ScCoGa5 (space group P4/mmm, tetragonal) by DFT-PBE → magnetic moment 0.0 μB/atom
RuSi2 (space group Fm-3m, cubic) by DFT (r2SCAN) → magnetic moment 0.0 μB/atom
YNi2Ga2 (space group I4/mmm) by DFT (r2SCAN) → density 7.12 g/cm³, energy above competing phases 39 meV/atom, cohesive energy 4.41 eV/atom, states at Fermi level 0.55 per eV per atom
Fe2MoO6 (space group I4/mmm) by DFT-PBE → density 1.89 g/cm³, energy above competing phases -5 meV/atom, cohesive energy 5.45 eV/atom
Cs2CaBr4 (space group P4/mmm) by r2SCAN+rVV10 → calculated band gap 4.7 eV
SrFeInO4 (space group R3m, rhombohedral) by r2SCAN+U → largest atomic moment 3.66 μB, magnetisation 0.00 T, lead of parallel spins over the best other order -77 meV per magnetic atom
LaH(CN2) (space group P2_1/m, monoclinic) by DFT (r2SCAN) → volume 13 Å³/atom
Co2O3 (space group C2/m, monoclinic) by r2SCAN+U → bulk modulus 168 GPa, shear modulus 56 GPa, Young's modulus 151 GPa
MoTe2 (space group P31m, trigonal) by r2SCAN+D4 → formation energy -0.2 eV/atom [observed: MoTe2 (P21/m): formation enthalpy = -84 kJ/mol (powder, 298.15 K, quoted from O'Hare and Hope)]
NiTiN2 (space group I4_1/amd, tetragonal) by DFT (r2SCAN) → electron effective mass 1.90 m_e
Al3SbO6 (space group P-3) by r2SCAN+rVV10 → bulk modulus 73 GPa
LiBeF3 (space group Pnma) by r2SCAN0 → formation energy -3.3 eV/atom [observed: LiBeF3 (phase not stated): formation enthalpy = -394.5 kcal/mol (298 K)]